MACE-MPA-0 (machine-learned potential) run on HgInAs [C2/m], +2.4% uniaxial strain along [001] finished: volume = 25.9 Å³/atom
MACE-MPA-0 (machine-learned potential) run on TaZnIn2 [P4/mmm] finished: volume = 18.9 Å³/atom
GGA-PBEsol run on Fe4Pt6CoNi [P4/mmm], P = 2 GPa finished: volume = 13.1 Å³/atom
r²SCAN+D3(BJ)-ATM run on ScAuSnS4 [Imma] finished: volume = 21.7 Å³/atom
r²SCAN run on TiCo4Ga3 [Pmmm] finished: volume = 11.8 Å³/atom
r²SCAN run on PtPdSi2 [P21/m], +3.6% biaxial strain in the (010) plane finished: volume = 15.3 Å³/atom
HSE run on gamma-MoC [P-6m2] finished: volume = 10.1 Å³/atom
LDA run on CrCu2ZnN [P4/mmm], -1.5% biaxial strain parallel to (001) finished: volume = 10.6 Å³/atom
r²SCAN run on Ga3AlN3P [Pm] finished: volume = 13.1 Å³/atom
GGA-PBEsol run on BaSrZr2O6 [Pmm2] finished: volume = 14.4 Å³/atom
SevenNet-0 (machine-learned potential) run on Sc4AsSe3 [I4/mmm] finished: volume = 20.7 Å³/atom
PET-OMAD-S (machine-learned potential) run on SrTiIrGa [F-43m] finished: volume = 17.6 Å³/atom
GGA-PBEsol run on ScSi2 [Cmcm] finished: volume = 16.2 Å³/atom; vs experimental value: ScSi2 (P6/mmm): volume 14.97 Å³/atom (diffraction)
r²SCAN run on SrSnO3 [Imma], P = 10 GPa finished: volume = 12.6 Å³/atom; vs experimental value: SrSnO3 (Pnma) at ambient pressure: volume 13.13 Å³/atom (diffraction)
r²SCAN run on In5GaTe8 [I-4], [001] axis strained uniaxially by -1.5% finished: volume = 33.1 Å³/atom
GGA-PBEsol run on Zr3ReAl3Si2 [P-62m] finished: volume = 17.0 Å³/atom
r²SCAN run on Ag12In3Bi [Im-3m], [001] axis strained uniaxially by -3.6% finished: volume = 18.9 Å³/atom
GGA-PBEsol run on Cs2SCl2Br4 [I4/mmm] finished: volume = 31.7 Å³/atom
GGA-PBEsol run on SrAg2GeS4 [Pmn21], +3% biaxial strain in the (100) plane finished: volume = 24.1 Å³/atom
GGA-PBEsol run on Sc4RuNi [I422], P = 4 GPa finished: volume = 18.0 Å³/atom
r²SCAN run on Nb2IrGe2 [P4/mbm] finished: volume = 16.1 Å³/atom
GGA-PBEsol run on InAlTe2 [Cm], +1.5% uniaxial strain along [100] finished: volume = 29.7 Å³/atom
r²SCAN run on Cs2LuScS4 [R-3m] finished: volume = 26.9 Å³/atom
HSE run on CaAg2S2 [P-3m1], P = 5 GPa finished: volume = 19.5 Å³/atom
GGA-PBEsol run on WFe2Ni [P4/mmm], -0.8% biaxial strain parallel to (001) finished: volume = 11.4 Å³/atom
GGA-PBEsol run on NaAgF2 [Pmma] finished: volume = 13.7 Å³/atom
GGA-PBEsol run on Lu2AsTe [P-6m2] finished: volume = 24.4 Å³/atom
r²SCAN run on InB2As3 [P63mc] finished: volume = 18.4 Å³/atom
rev-vdW-DF2 run on InAlS2 [I4/mcm] finished: volume = 22.8 Å³/atom
PET-OMAD-S (machine-learned potential) run on Cd2LaRh [Cmcm], [010] axis strained uniaxially by +1% (remark: doubtful: it relaxed to a cell whose proportions differ from the given one's by over 8%) finished: volume = 21.9 Å³/atom
GGA-PBEsol run on Pt2AgNiSi4 [Pm] finished: volume = 14.5 Å³/atom
GGA-PBEsol run on Ag3TaSSe3 [R3m], -2% biaxial strain in the (11-20) plane finished: volume = 27.3 Å³/atom